AgCu2Zn3 (P4/mmm) | HSE06 | density of states within about 0.2 eV of the Fermi energy 0.197 states/eV per atom
monoclinic Zn7Al (C2/m), neutral vacancy on the Al sublattice (V_Al), supercell of 32 atoms | r2SCAN+D3(BJ) | density of states within about 0.4 eV of the Fermi energy 0.292 states/eV per atom
monoclinic Sc2Zr3C4(001) slab (C2/m), 14.1 Å thick film | r2SCAN+SOC | density of states within about 0.2 eV of the Fermi energy 0.454 states/eV per atom
hexagonal La2AgSi3(11-20) slab (P-6m2), 6.3 Å thick film | r²SCAN | density of states within about 0.2 eV of the Fermi energy 0.646 states/eV per atom
cubic CaPtGe(001) slab (P213), 12.9 Å thick film | r²SCAN | average nearest-neighbor distance ⟨d_NN⟩ 2.602 Å | height difference between the highest and lowest nuclei in the film 12.15 Å | min. internuclear distance 2.364 Å
trigonal Bi3Te2S (P-3m1), substitutional vanadium impurity at the Bi site (next to 3 S), 1 out of 18 | HSEsol | theoretical energy gap between occupied and unoccupied states 0.105 eV | net spin magnetic moment per cell 2 μ_B | largest on-site spin moment 1.940 μ_B
tetragonal La5PSb4 (I4/mmm) | PET-MAD-S 1.6 (machine-learned potential) | elastic stiffness coefficient c44 24.33 GPa | ν_VRH 0.220 | longitudinal wave velocity of the polycrystalline aggregate 3.961 km s⁻¹ | polycrystalline transverse sound velocity 2.374 km s⁻¹ | Debye temperature derived from elastic moduli 242.3 K
monoclinic HgSb2S2Cl2 (C2/m) | PBEsol | density ρ 5.211 g/cm³ | average nearest-neighbor distance ⟨d_NN⟩ 2.702 Å | a-axis lattice constant 13.91 Å | lattice parameter b 3.837 Å | c 7.310 Å | conventional unit-cell parameter β 108.9 deg
HfTiNbSi6 (Imm2), (110) surface, 6.9 Å film | r²SCAN | vacuum work function 3.81 eV
tetragonal Co2B (I4/mmm) | PBEsol | density of states within about 0.4 eV of the Fermi energy 1.202 states/eV per atom | spin polarization near the Fermi level -38.37 % | arithmetic mean of the Voigt and Reuss shear moduli 63.94 GPa | polycrystalline Young's modulus (Hill) 177.4 GPa | largest on-site spin moment 0.666 μ_B | ν_VRH 0.388; vs experiment: Co2B (I4/mcm): ordered moment 0.764 μB (for Co, saturation magnetization)
orthorhombic InAlSe3 (Cmc21) | rev-vdW-DF2 | arithmetic mean of the Voigt and Reuss shear moduli 13.39 GPa | polycrystalline Young's modulus (Hill) 35.39 GPa | ν_VRH 0.321
beta-TaNO (P21/c), Ga substituting for Ta, 1 in 8 | r²SCAN | net spin magnetic moment per cell 2 μ_B | largest on-site spin moment 0.568 μ_B